{"compound": "cubic Ru3Sn7", "space_group": "Im-3m", "method": "r²SCAN+D4", "cell volume per atom [Å3/atom]": 20.6, "lab value": "volume 20.46 Å³/atom (293 K, diffraction)"}
{"compound": "LiMnPO4", "space_group": "Pnma", "method": "revPBE", "cell volume per atom [Å3/atom]": 11.4, "lab value": "volume 10.81 Å³/atom (diffraction)"}
{"compound": "orthorhombic IrGe", "space_group": "Pnma", "method": "B3LYP", "cell volume per atom [Å3/atom]": 16.3, "lab value": "volume 15.37 Å³/atom (diffraction)"}
{"compound": "hexagonal Mo5Ge3", "space_group": "P6_3/mcm", "method": "rev-vdW-DF2", "cell volume per atom [Å3/atom]": 15.3}